r²SCAN gives Al₂Li₂Se₃Te [C2] (remark: without LO-TO splitting) an ω_max(Γ) of 376 1/cm.

r²SCAN gives Ac4N2Se3 [C2/m] (remark: without LO-TO splitting) an ω_max(Γ) of 532 1/cm.

Measurements on unstrained ZnGeN2 (Pna21) find a highest zone-centre phonon of 785.9 cm⁻¹ (single crystal, polarized micro-Raman). PBEsol gives orthorhombic ZnGeN2 [Pna21] (+1% uniaxial strain along [100]) (remark: without LO-TO splitting) an ω_max(Γ) of 758 1/cm.

SevenNet-l3i5 (machine-learned potential) gives Mg4RhZn [P4/mmm] (remark: without LO-TO splitting) an ω_max(Γ) of 309 1/cm.

r²SCAN predicts that Cl₃FRbSb [P1] (remark: without LO-TO splitting) has an ω_max(Γ) of 524 1/cm.

r²SCAN predicts that Cd3STe2 [Imm2] (remark: without LO-TO splitting) has an ω_max(Γ) of 261 1/cm.

r²SCAN gives ordered Ta₀.₅Nb₁.₅Ni [Amm2] (biaxial ε_∥ = -0.8%, (100) plane) (remark: without LO-TO splitting) an ω_max(Γ) of 259 1/cm.

vdW-DF3-opt1 predicts that H₂HfSe [R3m] (biaxial ε_∥ = -0.75%, (0001) plane) (remark: without LO-TO splitting) has an ω_max(Γ) of 1448 1/cm.